Calculated properties

[DFT-r2SCAN] MnNi5Cu3Zn [Cm]: crystal density = 8.93 g/cc, cohesive energy per atom = 4.03 eV per atom, DOS(E_F) = 0.577 per eV per atom
[DFT-HSE06] GaMgLuO₄ [R3m]: calculated E_g^dir = 4.73 eV
[DFT-HSE06] Fe8Si3O16 [Pm]: net spin moment = 0.96 μ_B/atom
[DFT-PBE] TiLi [Pm3̄m], spin-paired calculation: formation enthalpy = 0.50 eV per atom
[r²SCAN+rVV10] Nb₃Bi₂Te₅ [I4̄3m]: first-step mass loss due to Te release = 9.6 %
[r²SCAN+rVV10] BiPbO₂I [I4mm]: bulk modulus = 52 GPa; vs experiment: BiPbO2I (tetragonal Sillen X, I4/mmm): bulk modulus 43 GPa (powder, 300 K, high-pressure synchrotron XRD)
[DFT-r2SCAN] SnZnRuLi [F4̄3m]: formation enthalpy = -0.20 eV per atom
[DFT-PBE] Be₄MgCN₂ [R3̄m]: crystal density = 2.82 g/cc, ΔE vs. competing phases = 11 meV/atom, cohesive energy per atom = 5.07 eV per atom
[DFT-r2SCAN] Sr3MgTa2O9 [P-3m1]: bulk modulus = 155 GPa
[DFT-HSE06] Sr3Tb2Si3O12 [Ia-3d] (remark: 4f moments left out): net spin moment = 0.00 μ_B/atom
[DFT-r2SCAN] FeCaO₃ [R3] (remark: the magnetic order is undecided): largest atom-resolved magnetic moment = 3.79 μB, μ_0M = 0.00 T, energy advantage of parallel spin alignment over the best alternative arrangement = -26 meV per magnetic atom; vs experiment: FeCaO3 (Pnma): ordered moment 3.5 μB (for Fe, the larger of two Fe moments, in a spiral model, at 15 K, by neutron diffraction, on a powder)
[r²SCAN+U] V₃Zn₂LiO₈ [C2/m]: formation enthalpy = -2.29 eV per atom
[r²SCAN+rVV10] CsCuCl3 [P21/c]: largest atom-resolved magnetic moment = 0.58 μB, μ_0M = 0.00 T, energy advantage of parallel spin alignment over the best alternative arrangement = -2 meV per magnetic atom; vs experiment: CsCuCl3 (P6122): ordered moment 0.58 μB (for Cu, at 4.2 K, by neutron diffraction, on a single crystal)
[r²SCAN+rVV10] Li₃SbTe₃ [P31m]: net spin moment = 0.00 μ_B/atom
[DFT-r2SCAN] ZrLi₄O₄ [Cmcm]: partial charge on oxygen from Bader analysis = -1.50 e
[DFT-HSE06] Au₂PbS₂ [P2₁/c]: calculated band gap = 1.92 eV
[r²SCAN+U, with Eu²⁺ and U = 5 eV] EuH₂ [Pnma]: bottom of the unoccupied 4f states (r2SCAN+U) = 11.3 eV, highest filled 4f level in r2SCAN+U = 1.0 eV
[DFT-r2SCAN] LiBaRh [R-3m] (remark: the magnetic order is undecided): largest atom-resolved magnetic moment = 0.51 μB, μ_0M = 0.00 T, abs(P(E_F)) = 0.0 %, energy advantage of parallel spin alignment over the best alternative arrangement = -2 meV per magnetic atom
[DFT-PBE] MnPd3N [Pm-3m]: calculated band gap = 0.00 eV
[r²SCAN+rVV10] BaCd2TlSb3 [Imm2]: mean atomic volume = 30.9 Å³/atom
[DFT-r2SCAN] La₂Li₂Ge₃ [Cmcm]: formation enthalpy = -0.81 eV per atom
[DFT-HSE06] BaTeO3 [P21/m]: calculated E_g^dir = 3.88 eV; vs experiment: smallest direct gap 3.8 eV (powder, diffuse reflectance)
[DFT-r2SCAN] CmB2C2 [P4/mbm]: shear modulus = 125.5 GPa, elastic modulus = 304 GPa
[r²SCAN+rVV10] InSc₂NaS₄ [P2/m]: mean atomic volume = 21.3 Å³/atom
[DFT-PBE] Y6FeSb2 [P-62m]: largest atom-resolved magnetic moment = 1.74 μB, μ_0M = 0.03 T, abs(P(E_F)) = 26 %, energy advantage of parallel spin alignment over the best alternative arrangement = 18 meV per magnetic atom
[DFT-PBE] Ti2VSi4Sb2 [Cmcm]: mean atomic volume = 16.3 Å³/atom
[the RPA on formation and cohesion (on PBEsol's orbitals)] CsVN2 [Fd-3m]: RPA energy of formation ΔE_f = -0.72 eV per atom, RPA cohesive energy = 4.55 eV per atom
[r²SCAN+rVV10] Y3Cu3Sb4 [I-43d]: formation enthalpy = -0.85 eV per atom
[r²SCAN+rVV10] EuSrS₂ [P4/mmm] (remark: the magnetic order is undecided): net spin moment = 1.75 μ_B/atom
[DFT-r2SCAN] CoLa₂GeSb [P4/nmm]: crystal density = 6.40 g/cc, ΔE vs. competing phases = 87 meV/atom, cohesive energy per atom = 4.71 eV per atom, DOS(E_F) = 0.34 per eV per atom
[DFT-r2SCAN] Ni₅Lu₁₃ [Immm]: largest atom-resolved magnetic moment = 0.26 μB, μ_0M = 0.03 T, abs(P(E_F)) = 10 %, energy advantage of parallel spin alignment over the best alternative arrangement = 8.4 meV per magnetic atom
[DFT-PBE] HfSrCl₆ [Fddd]: net spin moment = 0.00 μ_B/atom